DFT results

C1 Nb3 P2 (#164); MACE-MPA-0 (machine-learned potential); shear modulus (Hill average): 74.19 GPa; Young's modulus (Hill average): 195.7 GPa; elastic constant C11: 326.5 GPa; elastic constant C12: 128.1 GPa; elastic constant C13: 136.1 GPa; elastic constant C33: 206.3 GPa
Mg2 S3 Se2 Zn3 (#8), same cell size and shape as Cd2Zn3S3Se2; GGA-PBE; computed smallest direct gap: 1.348 eV
Lu4 O1 S5 (#8); GGA-PBE; computed band gap: 1.84 eV
TiCo2Hg (Fm-3m); GGA-PBE; volume: 13.9 Å³/atom
Ni1 Pt1 Ru2 (#187); vdW-DF2; density of states within about 0.2 eV of the Fermi level: 1.571 states/eV per atom
Hf1 N4 Ti1 Zr2 (#67); optB88-vdW (remark: doubtful: it includes the strain energy of another functional's geometry); energy relative to the I4/mmm order: -6.523 meV/atom
F7 Mn2 Na1 (#65); PBE+U; net magnetic moment: 0.00 μB/atom
Mg2 O3 Zn1 (#71); GGA-PBEsol; lattice constant a: 2.996 Å; lattice constant b: 4.229 Å; lattice constant c: 8.970 Å; density: 4.733 g/cm³; mean distance to the nearest neighbour: 2.103 Å; shortest distance from Zn to its first shell of neighbours: 2.114 Å
Al1 Ga5 P6 (#21), under biaxial strain of +2.4% in the (001) plane, other dimensions fixed; GGA-PBEsol; static dielectric constant: 12.9
Ta1 Te8 W1 (#89), uniaxially strained by -1.5% along [001], zero transverse strain; r²SCAN; density of states within about 0.2 eV of the Fermi level: 0.321 states/eV per atom
C1 Ge1 Si1 Sn1 (#160); rev-vdW-DF2; formation energy: 0.43 eV/atom
ordered Zr0.25Ti0.75O2 (#21), +1.5% [010] uniaxial strain; r2SCAN+rVV10; volume: 12.1 Å³/atom
N3 Ta1 V2 (#187), same cell size and shape as TaNb2N3; rSCAN (remark: doubtful); density of states within about 0.2 eV of the Fermi level: 0.103 states/eV per atom
Al1 Ga2 In1 O6 (#8); GGA-PBE (remark: doubtful: it includes the strain energy of another functional's geometry); formation energy: -2.02 eV/atom
Ga1 P2 Y1 (#115); r²SCAN; volume: 25.7 Å³/atom
Se (P3121), -3% biaxial strain in the (0001) plane; PBEsol+D3(BJ) (remark: without LO-TO splitting); highest zone-center phonon frequency: 194 cm-1; vs experiment: unstrained Se (trigonal selenium, P3121): highest zone-centre phonon 237 cm⁻¹ (single crystal, A1, Raman)
Pt1 Ta1 Te4 (#10); LDA; density of states within about 0.2 eV of the Fermi level: 0.618 states/eV per atom
ordered Sc0.5Ga0.5N (#227); GGA-PBEsol; volume: 10.3 Å³/atom
WSSe, sheet; GGA-PBEsol (remark: without LO-TO splitting); highest zone-center phonon frequency: 419 cm-1
Br1 N1 Ti1 (#65), under 6 GPa; GGA-PBE; volume: 15.6 Å³/atom; vs experiment: Br1 N1 Ti1 (Pmmn) at ambient pressure: volume 18.26 Å³/atom (diffraction)
ordered Ge1.5Si1.5N4 (#174), +3.6% biaxial strain parallel to (0001); GGA-PBE; strain normal to the (0001) plane: -1.193 %
Al4PAs3 (I-42m); GFN1-xTB (tight binding); volume: 21.5 Å³/atom
Al3 C4 Zr2 (#194); PW91; density of states within about 0.4 eV of the Fermi level: 0.113 states/eV per atom
O1 Pb1, ultrathin sheet; HSE; computed smallest direct gap: 3.519 eV